{"compound": "orthorhombic Cu2RhAl3", "space_group": "Cmmm", "method": "PET-OMat-S (machine-learned potential)", "bulk modulus B0 [GPa]": 138}
{"compound": "orthorhombic Al5Si", "space_group": "Cmmm", "method": "PBEsol", "lowest ω_opt(Γ) (< 0 if imaginary) [cm-1]": 127.1}
{"compound": "cubic Ni4SnSiO8", "space_group": "F-43m", "method": "LMBJ", "computed band-gap energy [eV]": 3.47}
{"compound": "rhombohedral Y2TeS", "space_group": "R3m", "method": "OFR2", "electronic density of states near the Fermi level (within about 0.2 eV) [states/eV per atom]": 0.179, "mean Fermi speed [10⁵ m/s]": 3.239}
{"compound": "cubic MgHfPtZn", "space_group": "F-43m", "system": "at 5 gigapascals", "method": "LAK", "electronic density of states near the Fermi level (within about 0.2 eV) [states/eV per atom]": 0.390, "mean Fermi speed [10⁵ m/s]": 4.494}
{"compound": "monoclinic TaB2F8", "space_group": "C2/m", "method": "rev-vdW-DF2", "atomic volume [Å³ per atom]": 13.8}
{"compound": "orthorhombic ScGaO3", "space_group": "Pcca", "method": "r²SCAN", "atomic volume [Å³ per atom]": 11.6}
{"compound": "tetragonal AlB4N5", "space_group": "I-4", "system": "(001) biaxial strain, ε = +3%", "method": "PBEsol", "atomic volume [Å³ per atom]": 6.9}
{"compound": "hexagonal Ta3Mo3Ge2Si", "space_group": "P-62m", "method": "r²SCAN", "electronic density of states near the Fermi level (within about 0.2 eV) [states/eV per atom]": 0.314}
{"compound": "fluorite-type CoSi2", "space_group": "Fm-3m", "method": "r²SCAN", "lowest ω_opt(Γ) (< 0 if imaginary) [cm-1]": 339.3}
{"compound": "tetragonal lanthanum copper oxytelluride", "space_group": "P4/nmm", "method": "DD-RSH-CAM+SOC", "computed direct gap Eg,dir [eV]": 2.526, "experimental value": "band gap 2.4 eV (powder, optical measurement)"}
{"compound": "rhombohedral CdAl4P4Te", "space_group": "R3m", "system": "-1% uniaxial strain parallel to [11-20]", "method": "HSE06", "computed direct gap Eg,dir [eV]": 1.598}